Simulation summary

Compound; Space group; Case; Method; Remark; Result; expt.
Al₃RhSc₃Sn₂; P-62m; -; r2SCAN; -; formation energy -0.78 eV per atom; -
ORa₂S; Imm2; -; PET-MAD-S 1.6+D3(BJ) (machine-learned potential); -; volume 29.7 Å³ per atom; -
AgCd₂Sn; F-43m; -; PET-OMAD-S (machine-learned potential); without LO-TO splitting; highest zone-center phonon frequency 105 cm⁻¹; -
HNaRb₂Te; P4/mmm; -; HSE12s; -; calculated band gap 1.81 eV; -
CoHf₂V₃; R-3m; uniaxially strained by -1% along [11-20]; HSEsol; -; volume 14.9 Å³ per atom; -
silver dicyanamide; Pnma; +2% (001) biaxial strain; PBEsol; without LO-TO splitting; highest zone-center phonon frequency 2335 cm⁻¹; -
C₆Mo₅W; P-6m2; -; SevenNet-l3i5 (machine-learned potential); without LO-TO splitting; highest zone-center phonon frequency 702 cm⁻¹; -
Br₂Cl₄Cs₂Sn; I4/mmm; -; HSE06; -; calculated smallest direct gap 3.485 eV; -
NbRuAs; F-43m; on the lattice of NbRuSb; r2SCAN; -; calculated smallest direct gap 1.638 eV; -
CoNi₂; I4/mmm; -; EAM (force field); -; lowest optical phonon at the zone centre (negative if imaginary) 145.2 cm⁻¹; -
InMgPdTi; P4mm; -; HSEsol; doubtful; mean Fermi velocity 5.223 10⁵ m/s; -
AuGaTi; F-43m; -; PBEsol; -; calculated band gap 0.65 eV; -
CrNi₂Pt₂; C2/m; -; PBEsol+DMFT; not the ground state; "largest lasting moment of a d shell in the paramagnet 3.114 μB; largest instantaneous moment of a d shell 3.471 μB"; -
tantalum phosphide; I4₁md; -3.6% uniaxial deformation along [001], cell otherwise fixed; vdW-DF2; -; lowest optical phonon at the zone centre (negative if imaginary) 132.1 cm⁻¹; -
Cu₂Mg₃Rh; P4/mmm; -; HSE06; -; volume 15.4 Å³ per atom; -
calcium peroxide; Cmcm; +1.5% (001) biaxial strain; r2SCAN; without LO-TO splitting; highest zone-center phonon frequency 876 cm⁻¹; -
Au₂Ga₂GdSr; P-3m1; -; PBEsol; -; "density of states within about 0.2 eV of the Fermi level 0.598 states/eV per atom; spin polarisation near the Fermi level -14.60 %; largest spin moment on one atom 6.971 μB"; -
Cd₂SeTe₂Zn; C222; -; r2SCAN; -; "density 6.266 g/cm³; mean distance to the nearest neighbour 2.690 Å; lattice constant a 4.540 Å; lattice constant b 7.294 Å; lattice constant c 9.994 Å; mean distance from the Zn site to its 2 nearest neighbours 2.679 Å"; -
BiS₂Se₂Tl₂Y; P2/m; -; HLE16; doubtful; hole mass (harmonic mean over directions) 0.627 m_e; -
GaSnZn₅; P4/mmm; -; r2SCAN; -; volume 17.7 Å³ per atom; -
AlGaIn₃P₅; Cm; 6 GPa; r2SCAN; -; "lowest optical phonon at the zone centre (negative if imaginary) 59.28 cm⁻¹; mean electronic relative permittivity 8.764; long-wavelength refractive index (mean over directions) 2.960"; -
Au₄Se₅Te; I4/m; -; r2SCAN; without LO-TO splitting; highest zone-center phonon frequency 159 cm⁻¹; -
CdCl₂F₂Rb₂; I4/mmm; 3 GPa; DD-RSH-CAM+SOC; -; calculated band gap 8.09 eV; -
CdMgSTe; Pmm2; -4.5% biaxial (001) strain at constant perpendicular cell length; revPBE0; -; calculated band gap 2.66 eV; -
Al₂Cd₃Si₂Sr₂Zn; C2; -; HSE06; -; volume 22.5 Å³ per atom; -
CaSiZn; P4/nmm; -; LDA; -; formation energy -0.51 eV per atom; -
CuPt-ordered AlInP₂; -; -; GFN1-xTB (tight binding); -; volume 23.8 Å³ per atom; -
FeGe₃Se₂Te₂; Cm; -; PBEsol; not the ground state; formation energy -0.03 eV per atom; -
L10 IrV; P4/mmm; +5.4% shear, axes [110] and [001]; PBEsol+DMFT; -; "largest lasting moment of a d shell in the paramagnet 0.299 μB; largest instantaneous moment of a d shell 1.866 μB; mass enhancement of the quasiparticles 1.270"; -
Sb₂SeTe₂; Immm; -; vdW-DF-cx; -; volume 30.6 Å³ per atom; Sb2SeTe2 (R-3m): volume = 30.32 Å³/atom (302 K, diffraction)
Co₂FeRuSc₂Zr₂; I4mm; +1.2% (001) biaxial strain; r2SCAN; -; lowest optical phonon at the zone centre (negative if imaginary) 116.1 cm⁻¹; -
Cs₂K₂Mg₄P₃Sb; I4mm; -; LDA; -; elastic Debye temperature 236.1 K; -